Computed values

ScSb3Se6 (space group R-3m), +1% biaxial strain in the (0001) plane by r²SCAN+rVV10 => atomic volume 26.9 Å^3/atom
Mo3S4 (space group R-3), -0.75% uniaxial strain along [1-100] by CHGNet 0.3.0 (machine-learned potential) => atomic volume 19.9 Å^3/atom [measured: unstrained Mo3S4 (R-3): volume = 18.99 Å³/atom (diffraction)]
PtCu$_{5}$ (space group C2/m) by r²SCAN => atomic volume 12.3 Å^3/atom
GdPd$_{2}$Ga$_{3}$ (space group P6/mmm) by SevenNet-l3i5 (machine-learned potential) => atomic volume 18.0 Å^3/atom
Pb4Zr3O10 (space group I4/mmm) by r²SCAN => atomic volume 14.9 Å^3/atom
ZrTaSe$_{2}$Te$_{2}$ (space group P-3m1) by rVV10 => atomic volume 26.9 Å^3/atom
CaTiSeO6 (space group P-31m) by GGA-PBEsol => atomic volume 12.5 Å^3/atom
ZrTiFe$_{2}$Ir$_{2}$Al$_{2}$ (space group P-4m2) by GGA-PBEsol => atomic volume 13.8 Å^3/atom
Ta2WMo6 (space group C2/m) by PET-OMat-S (machine-learned potential) => atomic volume 16.3 Å^3/atom
CdHfSi$_{2}$O$_{7}$ (space group C2) by MACE-MPA-0 (machine-learned potential) => atomic volume 12.6 Å^3/atom
Ga$_{4}$AlN$_{2}$As$_{3}$ (space group R3m), P = 15 GPa by r²SCAN => atomic volume 15.7 Å^3/atom
Zr$_{2}$MnCu (space group P4/mmm), P4/mmm site ordering, fraction of unlike pairs = 67% by MACE-MPA-0 (machine-learned potential) => atomic volume 17.0 Å^3/atom
AsSbSeTe$_{2}$ (space group C2), P = 3 GPa by LDA => atomic volume 25.8 Å^3/atom
Zr$_{6}$NO (space group R-3) by r²SCAN => atomic volume 18.1 Å^3/atom
BaSr$_{2}$Hg$_{4}$ (space group Immm) by HISS => atomic volume 33.8 Å^3/atom
AgAuSiSSe2 (space group P21) by PET-MAD-S 1.6+D3(BJ) (machine-learned potential) (remark: doubtful: it relaxed to a cell whose proportions differ from the given one's by over 8%) => atomic volume 24.0 Å^3/atom
MgCd$_{3}$S$_{2}$Se$_{2}$ (space group R3m) by PET-OMat-S (machine-learned potential) => atomic volume 27.2 Å^3/atom
Fe4Co3 (space group I4/mmm), at 4 GPa by SevenNet-0 (machine-learned potential) => atomic volume 10.1 Å^3/atom
HfWN$_{2}$ (space group P-6), (10-10)-plane biaxial strain: -0.8% by LDA => atomic volume 11.1 Å^3/atom
SrMgAg$_{2}$In$_{2}$ (space group P-3m1), (0001)-plane biaxial strain: +0.5% by r²SCAN+SOC => atomic volume 25.0 Å^3/atom
KBiN$_{2}$ (space group Fd-3m) by PET-OMAD-S (machine-learned potential) => atomic volume 27.2 Å^3/atom
HfZr$_{2}$Ni$_{4}$Ge$_{4}$ (space group Immm), [100] axis strained uniaxially by -1% by GGA-PBEsol => atomic volume 14.6 Å^3/atom
C$_{7}$H$_{9}$NO$_{2}$Se (space group P1), [001] axis strained uniaxially by +1.2% by r²SCAN+D3(BJ) (remark: doubtful: the cell isn't fully relaxed) => atomic volume 9.8 Å^3/atom
K$_{2}$I$_{3}$BrF$_{2}$ (space group I4mm) by HISS => atomic volume 32.4 Å^3/atom
B$_{2}$PAs (space group P3m1), (0001)-plane biaxial strain: +2.4% by GGA-PBEsol => atomic volume 13.1 Å^3/atom
La$_{2}$Co$_{3}$Ga (space group R-3m) by MACE-MPA-0 (machine-learned potential) => atomic volume 17.1 Å^3/atom
Zr8In4Cd3Ga (space group I4/mmm) by r²SCAN => atomic volume 21.3 Å^3/atom
Ga4Al2NSb5 (space group Pm) by MACE-MPA-0 (machine-learned potential) => atomic volume 26.6 Å^3/atom
Hf$_{3}$Fe (space group Cmcm), (001)-plane biaxial strain: +2% by GGA-PBEsol => atomic volume 19.0 Å^3/atom
NbS$_{2}$ (space group R-3m), (0001)-plane biaxial strain: +1.2% by rVV10 => atomic volume 20.8 Å^3/atom
Ru$_{4}$CoAl$_{5}$ (space group P4/mmm) by MACE-MPA-0 (machine-learned potential) => atomic volume 13.2 Å^3/atom
Se (space group R-3m) by LDA => atomic volume 23.5 Å^3/atom [measured: Se (P21/c): volume = 29.25 Å³/atom (150 K, diffraction)]